DFT results

Sr2PbSn3O9 (space group P4/mmm), at 4 gigapascals; PET-OMat-S (machine-learned potential); mean atomic volume: 14 Å^3/atom
Cd4Zn3Se7 (space group Imm2); TPSS; mean atomic volume: 27 Å^3/atom
Sr2NiReO6 (space group Fm-3m); SevenNet-l3i5 (machine-learned potential); mean atomic volume: 13 Å^3/atom; vs observed: Sr2NiReO6 (I4/m): volume 12.17 Å³/atom (diffraction)
Al5B2N7 (space group R3m); DFT-LDA; orientationally averaged effective hole mass (harmonic average): 0.935 m_e
cubic perovskite cesium cadmium chloride; r2SCAN meta-GGA; Poisson's ratio νH in the Hill approximation: 0.293; polycrystalline P-wave velocity: 3.829 km/s; polycrystalline shear wave velocity: 2.072 km/s; Debye temperature derived from elastic moduli: 223.6 K
LiScF4 (lithium scandium tetrafluoride) (space group R-3m), at 1.5 gigapascals; BLYP; mean atomic volume: 11 Å^3/atom
Fe3CoB4 (space group Pc); GGA-PBE; electronic DOS in a window of about ±0.4 eV centered on the Fermi energy: 0.686 states/eV per atom; spin polarization P close to the Fermi level: -57.45 %; max. atomic spin moment ms: 1.428 μ_B
Cr2Te3 (chromium(III) telluride) (space group P-31c), +2% (0001) biaxial strain; GGA-PBEsol; out-of-plane strain normal to (0001): -1.840 %